Computed values

[HSE06@PBE] ZnTe (F-43m), -0.5% biaxial strain in the (001) plane: calculated bandgap = 1.9 eV; vs measured: unstrained ZnTe (F-43m): band gap = 2.26 eV (298 K)
[PET-OMat-S (machine-learned potential)] WTiGe2Si2 (Amm2, no. 38): bulk modulus K = 148 GPa
[RPBE] B1 InN, (001)-plane biaxial strain: +2.4%, cell clamped out of plane (remark: without LO-TO splitting): highest Γ-point phonon frequency = 254 cm-1; vs measured: InN (F-43m): highest zone-centre phonon = 457 cm⁻¹ (film, Raman scattering)
[MACE-MPA-0 (machine-learned potential)] AgSrAs (P63/mmc, no. 194), uniaxial ε_[1-100] = +2.4%, ε_⊥ = 0: strain energy E_s = 4.801 meV per atom, uniaxial tensile stress (negative in compression) = 2.415 GPa
[MACE-MPA-0 (machine-learned potential)] Sn3Ag5Co4 (P3m1, no. 156): average volume per atom = 16 Å3/atom
[HSE06@PBE] Sn4AsF4Cl (Cm, no. 8), ε_biax = +2% in the (010) plane: calculated bandgap = 1.0 eV
[vdW-DF-cx] Sn2AsI (R-3m, no. 166), P = 1.5 GPa: average volume per atom = 29 Å3/atom
[PBE0] Al3Ga2ScN6 (C2/m, no. 12): calculated minimum direct energy gap = 5.106 eV
[SevenNet-0 (machine-learned potential)] AlNO4 (P3121): E_f = -1.0 eV per atom
[EAM (force field)] NiPd2Co (Pmm2, no. 25): Hill shear modulus = 50.23 GPa, VRH Young's modulus = 137.5 GPa, Poisson's ratio (Voigt–Reuss–Hill average) = 0.368, longitudinal acoustic velocity (polycrystalline average) = 4.807 km/s, v_t (polycrystal) = 2.194 km/s, Debye temperature from elastic constants = 312.0 K
[PBEsol] Cs2LiInCl6 (P4/mmm): density = 3.558 g/cm³, average nearest-neighbor distance = 2.692 angstrom, a = 5.145 angstrom, c lattice constant = 10.58 angstrom, ⟨d_NN⟩ (Cl site, 2-fold coordination) = 2.597 angstrom
[rSCAN] InAl2ScO6 (R3, no. 146) (remark: doubtful): hole effective mass m_h* harmonically averaged over directions = 4.197 mₑ
[MACE-MPA-0 (machine-learned potential)] MnCoP (P-62m, no. 189): average volume per atom = 11 Å3/atom; vs measured: MnCoP (Pnma): volume = 11.68 Å³/atom (diffraction)
[GFN1-xTB (tight binding)] LiAg7 (Fm-3m) (remark: without LO-TO splitting): highest Γ-point phonon frequency = 210 cm-1
[MACE-MPA-0 (machine-learned potential)] TiSiN2O (Cc) (remark: without LO-TO splitting): highest Γ-point phonon frequency = 815 cm-1
[PBE] NbSiAs (P4/nmm): a = 3.509 angstrom, c lattice constant = 7.955 angstrom, density = 6.643 g/cm³, average nearest-neighbor distance = 2.618 angstrom; vs measured: a = 3.491, c = 7.899 Å
[GW (G0W0@PBE)] AlInP2 (P3m1, no. 156), ε_biax = -1% in the (11-20) plane: calculated bandgap = 2.0 eV; vs measured: Al0.5In0.5P (alloy, F-43m): smallest direct gap = 2.61 eV (film, 6e+17 carriers per cm³, p-type cladding layer in laser structure, photoreflectance)
[PET-OMAD-S+D3(BJ) (machine-learned potential)] Al2SeS (R3m): bulk modulus K = 38 GPa
[PBEsol] YSc2Al3N6 (Cm): E_f = -1.4 eV per atom
[LDA] GeSb2Se2Te2 (R-3m, no. 166), ε_biax = +3% in the (0001) plane: average volume per atom = 27 Å3/atom
[HSE06+D3(BJ)-ATM] InSc4N5 (I4/mmm, no. 139): calculated minimum direct energy gap = 1.261 eV
[PBE] GaScYN3 (Cm, no. 8): electron effective mass m* = 0.28 mₑ
[optB88-vdW] 2H-TaS2, P = 6 GPa (remark: without LO-TO splitting): highest Γ-point phonon frequency = 421 cm-1; vs measured: TaS2 (2H, P63/mmc) at ambient pressure: highest zone-centre phonon = 400 cm⁻¹ (Raman spectroscopy)
[PBE] Au2MgSiS4 (Pmn21, no. 31) (remark: doubtful): hole effective mass m_h* harmonically averaged over directions = 0.712 mₑ
[HSE06] Cu2InGaO4 (P-3m1), +1.12% shear strain between [1-100] and [0001]: calculated minimum direct energy gap = 3.015 eV
[PBEsol] Al2Ga2AsSb3 (R3m, no. 160), -2.25% strain applied along the [0001] axis (remark: without LO-TO splitting): highest Γ-point phonon frequency = 337 cm-1
[PBE0@PBE] WY2O6 (Aea2, no. 41), in the Bi2WO6 lattice: calculated minimum direct energy gap = 5.096 eV
[PBE] SnSiO4 (I41md, no. 109), +1% strain applied along the [001] axis: a = 6.440 angstrom, c lattice constant = 6.004 angstrom, density = 5.623 g/cm³, average nearest-neighbor distance = 1.829 angstrom, shortest Sn–X distance (X in the first shell) = 2.032 angstrom, maximum distance from Sn to its first-shell neighbors = 2.078 angstrom
[revTPSS] TaWN2 (P4/mmm): average volume per atom = 10 Å3/atom
[PET-OMat-S (machine-learned potential)] CoFe6 (C2/m, no. 12), uniaxial ε_[001] = -1.5%, ε_⊥ = 0: strain energy E_s = 2.267 meV per atom, uniaxial tensile stress (negative in compression) = -4.364 GPa
[PBE] MnAgO2 (P63/mmc, no. 194): min. optical phonon freq. at Γ (imag. as negative) = 40.01 cm-1
[PBE] antiperovskite Sc3AlC (Pm-3m): Poisson's ratio (Voigt–Reuss–Hill average) = 0.174, longitudinal acoustic velocity (polycrystalline average) = 8.243 km/s, v_t (polycrystal) = 5.181 km/s, Debye temperature from elastic constants = 644.6 K